[WC] anatase hafnium oxide, +1% strain applied along the [001] axis: calculated smallest valence-to-conduction band gap at the same k-point = 4.797 eV [measured: unstrained HfO2 (monoclinic, P21/c): smallest direct gap 5.61 eV (powder, 300 K, diffuse reflectance)]
[rMS-RPBEl] Mo5TaV2 in I4/mmm: ΔH_f = -0.13 eV per atom
[HSE06 hybrid DFT] Fe2AlSi in P4/mmm: density of states N(E) averaged over approximately E_F ± 0.4 eV = 0.310 states/eV per atom
[r2SCAN meta-GGA] ZrSi2-type hafnium digermanide, (001) biaxial strain, ε = -1.5%: density of states N(E) averaged over approximately E_F ± 0.2 eV = 0.246 states/eV per atom, strain energy per atom = 5.610 meV atom⁻¹, avg. in-plane stress (+ = tension) = -3.434 GPa
[r2SCAN meta-GGA] CsPbI3 (cesium lead iodide) in I4/mcm: average volume per atom = 49.5 Å^3/atom [measured: CsPbI3 (Pnma): volume 47.46 Å³/atom (295 K, diffraction)]
[PET-OMat-S+D3(BJ) (machine-learned potential)] AsCa4OSb in I4mm: elastic tensor component C44 = 35.64 GPa, Hill-averaged Poisson ratio = 0.213, polycrystalline longitudinal elastic wave velocity v_l = 5.323 km/s, S-wave velocity of the polycrystalline material = 3.214 km/s, Θ_D (elastic) = 368.4 K
[HSE06 hybrid DFT] MgO4Zn3 in P-43m, at 2 gigapascals: calculated smallest valence-to-conduction band gap at the same k-point = 2.952 eV [measured: Mg0.25Zn0.75O (alloy, wurtzite, P63mc): band gap 3.8 eV (film, 300 K, optical absorption)]
[PET-OMat-S (machine-learned potential)] In2MgN4Sn in I-42m: average volume per atom = 15.2 Å^3/atom